C18H16CoN6O2S2 (P-1): theory against experiment

Volume: calculated: r2SCAN+rVV10 10.21 Å³/atom | expt.: 10.66 Å³/atom (173 K, diffraction)